First-principles data

half-Heusler HfPtGe, under biaxial strain of +0.8% in the (111) plane | PBEsol | strain energy: 1.853 meV/atom | average in-plane stress (σxx + σyy)/2 (tensile > 0): 2.309 GPa
TlAgSe (P4/nmm, no. 129) | PBEsol | cell volume per atom: 24.3 Å^3/atom [observed: TlAgSe (Pnma): volume 25.11 Å³/atom (diffraction)]
Sr4Bi2O (I4/mmm, no. 139) | HSE06 | theoretical energy band gap: 1.44 eV
AlB2-type ScZn2 | WC+SOC | near-Fermi-level density of states (DOS, window half-width ≈ 0.2 eV): 0.712 states/eV per atom | mean Fermi speed: 4.652 10⁵ m/s